DFT results

amorphous Al2O3 with 7.2 OH per nm², reaction [C6H6N]* + WF6 → F* + [C6H6N]WF5 at a full inhibitor layer of aniline (bound by aniline + OH* → C6H6N* + H2O; 4.5 per nm²), 1.11 nm² cell, gas at 10 Pa; transition-state theory on r2SCAN+rVV10 (remark: not checked against measurements; from a constrained structure, not a true saddle; one patch of a glass that a learned potential made; the slab has a lower form; the top may be a constrained point on the way into the layer; with estimated vibrations); log10 of the site-normalised net rate (s⁻¹) at 250 °C, parallel reactions not considered -12.8; log10 of the site-normalised net rate (s⁻¹) at 400 °C, parallel reactions not considered -10.1; log10 of the site-normalised net rate (s⁻¹) at 550 °C, parallel reactions not considered -8.3
gas-phase reaction Al(CH3CH(CH2)CH3)2(CH2CHCH2) → Al(CH3CH(CH2)CH3)2 + CH2CHCH2; a collision-limit estimate on ωB97M(2)//PBE0-D3(BJ) with Lindemann falloff (remark: not checked against measurements); common logarithm of an upper bound to k in s⁻¹ at 300 °C, N2 bath gas at 100 Pa -7.0
ScAl7N8 in Cm, B on N's site, an ordered alloy, on the 2a site with 4 Al neighbours at a mean 1.94 Å; r2SCAN with HSE06 band edges (remark: a further charge may be stable); highest stable charge q 4 e; lowest stable charge state -2 e
gaseous RuCp, name: (cyclopentadienyl)ruthenium; ωB97M-V//ωB97X-D3(BJ); ground-state spin multiplicity (2S + 1) 2
cubic tungsten (W) in Im-3m, free-standing 0.67 nm thick (110) film, 3 layers of atoms, upper face decorated with ordered oxygen adatoms (7 nm⁻²), J ∥ [1-1-1], T = 300 K; RPBE on rescaled r2SCAN geometries (remark: not checked against measurements); ballistic Landauer conductance per unit width at μ − EF = -0.2 eV 8.24 G₀/nm; ballistic Landauer conductance per unit width at μ − EF = -0.1 eV 7.94 G₀/nm; ballistic Landauer conductance per unit width at μ − EF = +0.1 eV 8.49 G₀/nm; ballistic Landauer conductance per unit width at μ − EF = +0.2 eV 8.96 G₀/nm
Hf_Ta substitutional defect in amorphous Ta36Si14N50, arithmetic mean over sites; r2SCAN (remark: not checked against measurements; a learned potential made the glass; only 1 site gave a value); substitution energy relative to bulk Hf and bulk Ta -0.73 eV
4H-silicon carbide, O_C–O_C, 4H polytype, charge -1, spin 1/2, on the hexagonal site of C and the hexagonal site of C, about C1 symmetry, nucleus: Si with 3 C at 1.90 to 1.95 Å, 2.98 Å from the atom with the most spin; PBEsol on HSE06 geometries; Voronoi spin population of the atom 0.095 electrons
tetragonal Cu2Sc in I4/mmm; HSE06 (remark: not checked against measurements); product of bulk resistivity and electron mean free path for current along a, with constant mean free path 13.6 ×10⁻¹⁶ Ω m²; ρ₀λ product along c (constant mean free path approximation) 15.5 ×10⁻¹⁶ Ω m²; (ρ₀λ)_avg, average over transport directions, constant mean free path 14.1 ×10⁻¹⁶ Ω m²
monoclinic HfO2 in P21/c, F on O's site next to interstitial H, charge +1, spin 1/2, on the O site with 3 Hf at a mean 2.08 Å, about C1 symmetry, nucleus: F with 3 Hf at 2.15 to 2.26 Å and 1 O at 2.47 Å, part of the defect, 3.9 Å from the atom with the most spin; r2SCAN on HSE06 geometries (remark: this charge is never the stable one); Voronoi spin population of the atom 0.001 electrons
amorphous indium gallium zinc oxide with an atomic ratio of In:Ga:Zn = 1:1:2, O atom (of a hydroxyl; neighbours Zn at 2.09 Å (which has 4 O), In at 2.32 Å (5 O); H at 0.975 Å; 0.98 Å from the defect) at an O vacancy holding two H (charge +2; as one H on metal and a hydroxyl; the missing O was bonded to 3 In and 1 Zn; nearest metals Zn at 1.9 Å, In at 2.0 Å, In at 2.3 Å, In at 2.9 Å and Zn at 3.7 Å); HSE06 on r2SCAN geometries (remark: such values missed their lab check; a learned potential made the glass); electric quadrupole coupling constant C_Q of the O-17 nucleus -5.62 MHz; electric field gradient asymmetry parameter 0.89
reaction Rh(EtCp)(chd)(g) + 9/4 (CH3)3CNH2(g) → Rh(s) + 79/8 C2H4(g) + 9/4 HCN(g), chd: 1,3-cyclohexadiene; r2SCAN+rVV10//rev-vdW-DF2 (remark: this method missed its lab check, putting depositions too far uphill); ΔEel for the reaction 11.91 eV; reaction Gibbs energy at 200 °C with all gaseous species at partial pressures of 1 bar 3.86 eV; reaction Gibbs energy at 300 °C with all gaseous species at partial pressures of 1 bar 2.38 eV; reaction Gibbs energy at 400 °C with all gaseous species at partial pressures of 1 bar 0.91 eV
amorphous indium gallium zinc oxide with an atomic ratio of In:Ga:Zn = 1:2:1, Zn atom (bonded to 4 O; 3.06 Å from the defect) at interstitial H (charge -1; as H on metal; nearest metals In at 1.8 Å, Ga at 2.2 Å, Ga at 2.7 Å, Zn at 3.1 Å and In at 3.1 Å); r2SCAN (remark: not checked against measurements; a learned potential made the glass; usually not the lowest form at this charge; without the cell's charged background, about 0.2 eV higher per unit of positive charge; with the core hole its sign may differ); initial-state contribution to the Zn 1s binding energy shift from the average over Zn atoms in the defect-free film 0.28 eV; Zn 1s binding energy shift without final-state effects, relative to the same atom in the absence of the defect -0.05 eV
water-induced Ge–N bond breaking at an oxidized germanium nitride surface under aqueous conditions (cluster model: Ge(OH)3-NH2), associative route in pure H₂O, 3 explicit waters in addition to the reactants; PBE0-D3(BJ)/SMD//B3LYP-D4 (remark: this method missed its lab check); overall free-energy barrier ΔG‡ (25 °C, largest climb from the reactants or any earlier minimum) 37.5 kJ/mol; log10 of the Eyring rate constant per bond (s⁻¹) in pure water at 25 °C 6.2
tetragonal Al3Zr5 in I4/mcm; rev-vdW-DF2; formation energy from the elements -0.38 eV atom⁻¹; vs observed: formation enthalpy -384 kJ/mol (Knudsen effusion)
CaF2 in Fm-3m, O on F's site, charge -1, atom: Ca with 1 O at 2.22 Å and 7 F at 2.38 to 2.49 Å, 2.2 Å from the defect; r2SCAN; Ca Bader charge q (ground state) 1.65 e; defect-induced change in the Bader charge on calcium -0.04 e
clean (010)-oriented NiSi surface (Pnma convention, b shorter than a and c), Cl atom (bonded to Al) of intact adsorbed AlCl3, 0.89 nm⁻² coverage; r2SCAN on r2SCAN+rVV10 geometries (remark: the thin slab distorts; the surface is metastable, as it has a lower form; a charge-transfer final state, so the main line may lie higher); Bader charge on core-ionised Cl, counting the hole's positive charge -0.03 e; screening electrons gained by the adsorbate with the core hole (Bader count, which overstates charge transfer) 0.53